sodium octaborate (Na<sub>2</sub>B<sub>8</sub>O<sub>13</sub>) in P2<sub>1</sub>/c
functional: revPBE+D3
V/N: 11 Å³ per atom
expt.: volume 10.47 Å³/atom (diffraction)

diamond-cubic germanium in Fd-3m
functional: DFT-PBE
bulk modulus K: 59 GPa
expt.: bulk modulus 77.2 GPa (isothermal)